Within PBE, 3C-SiC in F-43m is found to have a cell volume per atom of 10.6 Å³/atom. Experiment gives it a volume of 10.35 Å³/atom (diffraction). Within rev-vdW-DF2, PbCdI4 in P2/m is found to have a unit cell dimension a of 6.914 angstrom, a unit-cell parameter b of 4.381 angstrom, a lattice parameter c of 7.769 angstrom, a crystal density of 5.838 g/cc, an average nearest-neighbor distance ⟨dNN⟩ of 3.073 angstrom and an angle β between the conventional lattice vectors a and c of 90.62 degrees.